Computed values

CoAsO4 (space group Imma) was studied in TASK, where its calculated min. direct gap equals 2.044 eV. Within PBEsol, the ordered In0.5Al0.5Se(001) surface (space group C2/c) (9.8 Å film) is found to have a calculated min. direct gap of 1.116 eV. Within LDA, the (11-20) surface of HgZn3S3Te (space group P3m1) (6.0 Å film) is found to have a calculated min. direct gap of 1.688 eV. InSnI3 (space group C2/m) was studied in HSE06, where its calculated min. direct gap equals 2.106 eV. Within HSE06, the Tl3Cd2I7(010) surface (space group Pbam) (14.7 Å film) is found to have a calculated min. direct gap of 2.917 eV. A sheet of ZrTeSe4 (space group C2/m) (1 layer) was studied in HSE06+D3, where its calculated min. direct gap equals 1.492 eV. Within HISS, a two-dimensional (2D) nanosheet of AuAsTe (space group Pca21) (2 layers) is found to have a calculated min. direct gap of 1.169 eV. Within HSE06+D3, a sheet of CdI2-type SiS2 (space group P-3m1) (2 layers) is found to have a calculated min. direct gap of 2.945 eV. Within HSE06, the (010) surface of InGa3AlSb5 (space group Cm) (4.4 Å film) is found to have a calculated min. direct gap of 1.831 eV. the MgHfO3(10-11) surface (space group R-3) (17.5 Å film) was studied in WC, where its calculated min. direct gap equals 4.044 eV. The (11-20) surface of KAsF6 (space group R-3m) (11.2 Å film) was studied in HISS, where its calculated min. direct gap equals 9.422 eV. Within HSE12, the ordered In0.4Al0.6P0.2As0.8(010) surface (space group Cm) (8.2 Å film) is found to have a calculated min. direct gap of 2.104 eV. Within HSE06, the (101) surface of PdTl2Br2Cl4 (space group I4/mmm) (11.3 Å film) is found to have a calculated min. direct gap of 2.120 eV. Within N12-SX, the (100) surface of MgSeO4 (space group I-4) (10.8 Å film) is found to have a calculated min. direct gap of 5.532 eV. Within r2SCAN, BaTiS4 (space group C2/c) is found to have a calculated min. direct gap of 1.754 eV. A (010)-oriented film of IrAsTe (about 12 Å thick) was studied in evGW0@r2SCAN, where its calculated min. direct gap equals 1.316 eV. Experiment gives bulk InAs (F-43m) a band gap of 0.35 eV (bulk). the InAs(001) surface (space group P42/mnm) (10.8 Å film) was studied in r2SCAN, where its calculated min. direct gap equals 0.576 eV. the Cs2TlSb(100) surface (space group Imm2) (11.5 Å film) was studied in HSE06, where its calculated min. direct gap equals 0.587 eV. Experimentally, bulk RbIO3 (R3m) has a band gap of 4.0 eV (powder). Within HISS+SOC, the RbIO3(100) surface (space group Pmn21) (12.6 Å film) is found to have a calculated min. direct gap of 5.128 eV. the ordered K0.8Na0.2At(11-20) surface (space group R-3m) (7.5 Å film) was studied in HSEsol, where its calculated min. direct gap equals 3.435 eV. Within PBE0@PBE, 1T-HfS2 (space group P-3m1) is found to have a calculated min. direct gap of 3.614 eV. Within optB86b-vdW, Ca2CdI6 (space group P-31m) is found to have a calculated min. direct gap of 2.479 eV. Within HSE06@PBE, a (001)-oriented film of PbCl2 (about 9 Å thick, with F for the outermost Cl) is found to have a calculated min. direct gap of 4.978 eV. Within HSE06, the YTlSeTe(11-20) surface (space group P-6m2) (4.2 Å film) is found to have a calculated min. direct gap of 2.924 eV. the NbAsO5(100) surface (space group P4/n) (6.6 Å film) was studied in r2SCAN+D3(BJ)-ATM+SOC, where its calculated min. direct gap equals 3.455 eV. the Pb3SnSe3Te(110) surface (space group P4mm) (6.3 Å film) was studied in HSE06, where its calculated min. direct gap equals 1.169 eV. KLiS (space group P4/nmm) was studied in PBEsol, where its calculated min. direct gap equals 3.182 eV. Within HISS, the B5P2AsSb2(100) surface (space group C2) (11.5 Å film) is found to have a calculated min. direct gap of 1.014 eV. TlSbO4 (space group Cmmm) was studied in r2SCAN (remark: doubtful), where its calculated min. direct gap equals 0.261 eV. Within HSE06, the NaGaSi(11-20) surface (space group P63/mmc) (8.2 Å film) is found to have a calculated min. direct gap of 0.763 eV. When bulk P0.5As0.5 (alloy, Cmce) is measured, the band gap is 0.26 eV (absorption edge from polarised infrared reflection). A two-dimensional (2D) nanosheet of AsP (space group C2/m) (1 layer) was studied in r2SCAN+D3(BJ), where its calculated min. direct gap equals 2.180 eV. Within BEEF-vdW, the BaSbAsO6(11-20) surface (space group P312) (5.1 Å film) is found to have a calculated min. direct gap of 2.748 eV.